Simulation summary

According to optB86b-vdW, orthorhombic WB has a density of 15.52 g/cm³, an energy above competing phases of 13 meV/atom and a states at Fermi level of 0.40 per eV per atom. Experimentally, it has a density of 16 g/cm³ (β).
According to r²SCAN with the gap of HSE06, with independent particles, triclinic Nb<sub>2</sub>Bi<sub>4</sub>O<sub>11</sub> in P-1, triclinic has a film's extinction coefficient k at 532 nm of 0.00 and a film's refractive index n at 532 nm of 2.48.
According to the Boltzmann equation for a metal (on r²SCAN's electron-phonon coupling, with PBEsol's spin-orbit correction), cubic AuSb in Fm-3m, cubic has a mean free path of electrons at 300 K in r2SCAN, with any correction for spin-orbit coupling of 6.4 nm, a phonon-limited resistivity at 300 K in r2SCAN, with any correction for spin-orbit coupling of 12.26 μΩ cm, a resistivity at 300 K of a square wire 8 nm wide in r2SCAN, with any correction for spin-orbit coupling of 17.8 μΩ cm, a Drude lifetime of the electrons at 300 K of 4.3 fs, a ratio of the highest to the lowest resistivity by direction in r2SCAN, with any correction for spin-orbit coupling of 1.00 and a phonon-limited resistivity at 300 K along the best direction in r2SCAN, with any correction for spin-orbit coupling of 12.26 μΩ cm.
At the r²SCAN level, kagome Sn<sub>2</sub>Fe<sub>3</sub> shows a calculated band gap of 0.00 eV.
At the r²SCAN level, monoclinic Ga<sub>4</sub>La<sub>3</sub>Ge<sub>4</sub> in P2/m, monoclinic shows a formation energy of -0.70 eV per atom.
According to r²SCAN, HfGaGe in Cmcm has a density of 10.05 g/cm³, an energy above competing phases of 19 meV/atom and a states at Fermi level of 0.36 per eV per atom.
According to Boltzmann equation in PET-OMat, on a structure that the potential relaxed and DFT didn't, tetragonal IrSc<sub>2</sub>O<sub>6</sub> in P4<sub>2</sub>/mnm, tetragonal (temperature: 300) (remark: without scattering by spins) has a mean lattice thermal conductivity at 300 K by the Boltzmann equation in a learned potential of 10.84 W/(m K), a lattice thermal conductivity in its best direction at 300 K by the Boltzmann equation in a learned potential of 11.51 W/(m K), a lattice thermal conductivity in its worst direction at 300 K by the Boltzmann equation in a learned potential of 10.51 W/(m K), a ratio of the best direction's lattice thermal conductivity to the worst's at 300 K by the Boltzmann equation in a learned potential of 1.09, a mean lattice thermal conductivity with one isotope of each element at 300 K by the Boltzmann equation in a learned potential of 10.86 W/(m K) and a lattice thermal conductivity along a at 300 K by the Boltzmann equation in a learned potential of 10.51 W/(m K).
According to r²SCAN, B19 TiPd in Pmma has a volume of 15.5 Å³ per atom. Measurements on TiPd (Pm-3m) find a volume of 16.08 Å³/atom (diffraction).
According to r²SCAN+U with independent particles and r²SCAN+U's gap, wolframite-type WNiO<sub>4</sub> has a Abbe number of 12.8, a spread of the onset of absorption between polarisations of 0.06 eV, an electronic permittivity by independent particles of 5.67, an absorption coefficient at 589 nm of 0.00 per μm and a limiting solar efficiency of a film 50 nm thick of 1.2 %.
According to r²SCAN+rVV10, rhombohedral Sb<sub>4</sub>Te<sub>2</sub>Se in R-3m, rhombohedral has a volume of 31.0 Å³ per atom.
At the HSE level, rhombohedral Ga<sub>2</sub>MgS<sub>4</sub> in R-3m, rhombohedral shows a calculated band gap of 2.29 eV.
According to r²SCAN, orthorhombic Sn<sub>3</sub>Ti<sub>2</sub>O<sub>10</sub> in Cmmm, orthorhombic has a calculated band gap of 2.33 eV.